Calculated properties

| Compound | Space group | System | Functional | Remark | Result | measured |
|---|---|---|---|---|---|---|
| rhombohedral Ga₅PAs₄ | R3m | +1% biaxial strain in the (0001) plane | DFT-PBE | - | lattice constant a 4.070 Å; lattice constant c 49.15 Å; density 4.799 g/cm³; mean distance to the nearest neighbour 2.466 Å; shortest distance from P to its first shell of neighbours 2.390 Å; longest distance from P to its first shell of neighbours 2.461 Å | - |
| RbZn4As3 | P4/mmm | +1.5% biaxial strain in the (001) plane | DFT-r2SCAN | doubtful: the gap is so narrow that the bands may be crossed or inverted | calculated smallest direct gap 0.096 eV | unstrained RbZn4As3 (P4/mmm): band gap 0.58 eV (polycrystal, Arrhenius fit of intrinsic resistivity above 595 K) |
| trigonal Zr₂WMo₃N₆ | P3m1 | +1% biaxial strain in the (11-20) plane | PET-OMat-S (machine-learned potential) | - | energy relative to the unstrained cell 4.339 meV/atom; mean in-plane stress, positive in tension 6.260 GPa | - |
| cubic GaMn | Pm3̄m | - | DFT-PBEsol | not the ground state | largest spin moment on one atom 2.787 μB | - |
| Bi5SbSeTe8 | - | sheet, +1% biaxial strain in its plane | MS2 | - | ionization energy 5.36 eV | - |
| cubic Mg₃SnO | Pm3̄m | - | DFT-PBEsol | - | density 4.210 g/cm³; mean distance to the nearest neighbour 2.351 Å; lattice constant a 4.343 Å; mean distance from the Mg site to its 2 nearest neighbours 2.171 Å | - |
| trigonal YGa₂Al₃N₆ | P3m1 | +2% biaxial strain in the (11-20) plane | DFT-PBE | - | hole mass (harmonic mean over directions) 0.532 m_e; energy relative to the unstrained cell 9.848 meV/atom; mean in-plane stress, positive in tension 6.510 GPa | - |
| orthorhombic YAlPb | Cmcm | - | vdW-DF-C09 | doubtful: it includes the strain energy of another functional's geometry | formation energy -0.39 eV/atom | - |
| niningerite (magnesium sulfide) | - | - | DFT-PBE | - | bulk modulus 75 GPa | bulk modulus 78.9 GPa |
| Rb2PtS2 | Immm | - | DFT-PBEsol | - | mean electron effective mass 0.69 m_e | - |
| CuAu-type GaInAs₂ | - | -0.5% biaxial strain in the (001) plane | DFT-PBEsol | - | lattice constant a 4.127 Å; lattice constant c 5.932 Å; density 5.494 g/cm³; mean distance to the nearest neighbour 2.509 Å; shortest distance from As to its first shell of neighbours 2.475 Å; longest distance from As to its first shell of neighbours 2.611 Å | - |
| NaMgF3 | Pnma | +2.25% biaxial strain in the (001) plane, other dimensions held | DFT-PBEsol | - | static dielectric constant 8.8 | - |
| Ruddlesden–Popper potassium tetrafluoronickelate(II) | - | - | DFT-PBEsol | - | net magnetic moment 0.29 μB/atom | - |
| monoclinic Hf₂ZrTiN₄ | P2/m | -1% biaxial strain in the (001) plane | DFT-PBEsol | - | density of states within about 0.2 eV of the Fermi level 0.363 states/eV per atom; energy relative to the unstrained cell 3.505 meV/atom; mean in-plane stress, positive in tension -4.796 GPa | - |
| hexagonal TaGe | P6₃/mmc | - | DFT-PBEsol | - | mean Fermi velocity 5.095 10⁵ m/s | - |
| CaGe2 | Cmmm | - | PBE+D3(BJ) | - | density of states within about 0.2 eV of the Fermi level 0.420 states/eV per atom | - |
| rhombohedral In₂SbBi | R3m | -1.6% biaxial strain in the (0001) plane | DFT-PBEsol | - | calculated band gap 0.00 eV | - |
| trigonal Mo₂SSe₂Te | P3m1 | - | HSE06@PBE | - | calculated band gap 0.81 eV | - |
| InB5As6 | Amm2 | - | DFT (LDA) | - | volume 19.1 Å³/atom | - |
| wurtzite indium arsenide | P6₃mc | - | LAK | - | volume 30.0 Å³/atom | InAs (F-43m): volume 27.79 Å³/atom (diffraction) |
| Lu2ScAlO6 | I4/m | at 16 GPa | DFT-PBEsol | - | volume 10.1 Å³/atom | - |
| WMoS3Se | - | sheet | DFT-r2SCAN | doubtful | ionization energy 6.04 eV | - |
| rhombohedral Ga₅AlAs₆ | R3 | - | PET-OMat-S (machine-learned potential) | - | formation energy -0.35 eV/atom | - |
| CdZnPbO4 | Pmma | - | DFT-PBE | - | volume 14.1 Å³/atom | - |
| monoclinic Ga₂AlBN₄ | Pm | -3% biaxial strain in the (001) plane | DFT-PBE | doubtful | hole mass (harmonic mean over directions) 0.603 m_e | - |
| trigonal SnSiC₂ | P3m1 | -2.4% biaxial strain in the (0001) plane | DFT-PBE | - | calculated smallest direct gap 1.337 eV | - |
| monoclinic palladium diantimonide | C2/c | -3.6% biaxial strain in the (001) plane | DFT-PBEsol | - | volume 23.7 Å³/atom | unstrained PdSb2 (Pa-3): volume 22.45 Å³/atom (diffraction) |
| monoclinic HZO | Pc | +1% biaxial strain in the (010) plane | DFT-PBEsol | - | volume 11.2 Å³/atom | - |
| cubic K₂WAuF₆ | Fm3̄m | - | CHGNet 0.3.0 (machine-learned potential) | without LO-TO splitting | highest zone-center phonon frequency 477 cm-1 | - |
| cubic CsAlSe₂ | Fd3̄m | - | DFT-PBEsol | - | mean electron effective mass 0.18 m_e | - |
| HfNbN2 | P-6m2 | +2% uniaxial strain along [11-20], other dimensions held | DFT-PBEsol | - | mean distance to the nearest neighbour 2.213 Å; shortest distance from Nb to its first shell of neighbours 2.201 Å; longest distance from Nb to its first shell of neighbours 2.220 Å | - |
| calcite lutetium borate | R3̄c | - | RPBE+U | - | calculated smallest direct gap 5.663 eV | - |